At the PBEsol level, Ag₂CdCu₃Ga₂S₈ (P1, No. 1) (external pressure of 8 GPa) shows a calculated energy gap of 0.00 eV.

According to SCAN, Ruddlesden-Popper Ba2SnO4 (I4/mmm) (remark: doubtful) has a hole effective mass m_h* harmonically averaged over directions of 1.840 m₀.

According to LAK, C₃₀H₃₆Br₂N₂O₄ (P1̄, No. 2) (remark: doubtful: it includes the strain energy of another functional's geometry) has a heat of formation of -0.29 eV atom⁻¹.

At the HSE06+D3(BJ) level, C₁₀H₂Cl₂O₂S₂ (P2₁/c, No. 14) shows a calculated min. direct gap of 1.534 eV.

Measurements on unstrained C18H10Cl2O2S2 (P-1) find an optical gap of 2.08 eV (295 K, optical spectroscopy). According to HSE06+D3(BJ), C₁₈H₁₀Cl₂O₂S₂ (P1̄, No. 2) (under uniaxial strain of -3.6% in the [100] direction) has a calculated energy gap of 1.98 eV.

According to PBEsol, Co₄Ni₅Pt (Amm2, No. 38) has a heat of formation of -0.02 eV atom⁻¹.

According to B3PW91, ZnCdTaN3 (Cm) has a calculated min. direct gap of 3.344 eV and a median optical transition energy of 7.549 eV.

According to r2SCAN, Zr2WRu3Si3 (Amm2) has a cell length a of 3.733 angstrom, a lattice constant b of 10.97 angstrom, a unit-cell edge length c of 6.669 angstrom, a density ρ of 9.161 g/cm³, a nearest-neighbor distance averaged over all atoms of 2.528 angstrom and a shortest Si–neighbor distance in the first coordination shell of 2.396 angstrom.

At the PET-OMat-S (machine-learned potential) level, Mg₂Al₂CdS₆ (C2/m, No. 12) shows a bulk modulus of 61 GPa.

At the PET-OMat-S (machine-learned potential) level, WPbO4 (P213) shows a lowest zone-centre optic mode frequency (negative when imaginary) of 43.65 cm⁻¹.

At the rMS-RPBEl level, RuNiSi (P4/nmm, No. 129) shows an atomic volume of 12.2 Å³ per atom.

At the HSE06 level, Mg2Zn5O7 (Imm2) (Imm2 order with 43% unlike pairs) shows an atomic volume of 12.0 Å³ per atom.